Simulation summary

Q: What does DFT-LDA give for Au5Ag [P-62m]?
A: The electronic DOS in a window of about ±0.2 eV centered on the Fermi energy is 0.295 states/eV per atom.

Task: estimate the GGA-PBEsol result for TiAg6Al [Pmm2].
Answer: formation enthalpy -0.01 eV/atom

Task: estimate the PET-OMAD-S (machine-learned potential) result for ordered PtIn0.75Al0.25 [I4/mmm].
Answer: formation enthalpy -0.49 eV/atom

Task: estimate the TM result for Mo3Al2C [P4132] (+1.5% biaxial strain in the (110) plane).
Answer: electronic DOS in a window of about ±0.4 eV centered on the Fermi energy 0.654 states/eV per atom

Task: estimate the HSE06 hybrid DFT result for CaSiP2O8 [C2/c] (-3.6% uniaxial strain along [001], other dimensions held).
Answer: calculated VBM–CBM gap 7.91 eV

Q: What does GGA-PBEsol give for Mg2Pt2Ga [Immm]?
A: The formation enthalpy is -0.77 eV/atom.

Q: What does GGA-PBEsol give for Eu2PtCuAl4 [Amm2]?
A: The electronic DOS in a window of about ±0.2 eV centered on the Fermi energy is 1.722 states/eV per atom, the spin polarization ratio near the Fermi energy is 70.48 %, the modulus of rigidity (Hill average) is 38.72 GPa, the aggregate Young's modulus Y (VRH) is 97.23 GPa, the maximum spin magnetic moment on a single atom is 6.723 Bohr magnetons and the Poisson's ratio (Voigt–Reuss–Hill average) is 0.255.

Task: estimate the HSE06 hybrid DFT result for Li2LaSbTe3S [Pm].
Answer: calculated lowest direct bandgap 1.909 eV and m_h* (harmonic average over directions) 0.301 mₑ

Experiment gives unstrained ScF3 (Pm-3m) a volume of 16.15 Å³/atom (300 K, diffraction).
Task: estimate the MACE-MPA-0 (machine-learned potential) result for ReO3-type scandium trifluoride (-2% uniaxial strain along [110]).
Answer: V/N 16.8 A^3/atom

Task: estimate the r²SCAN+D3(BJ) result for HfVS4 [C2/m] (on the lattice of HfSnS4).
Answer: net spin moment 0.17 μB/atom

Q: What does MACE-MPA-0 (machine-learned potential) give for Pb7SnSe8 [Fm-3m] (on the lattice of Pb7SnS8)?
A: The bulk modulus B_0 is 73 GPa.

Task: estimate the r²SCAN+rVV10 result for stibnite antimony sulfide [Pnma] (+1.5% shear strain between [001] and [010]).
Answer: m_h* (harmonic average over directions) 0.702 mₑ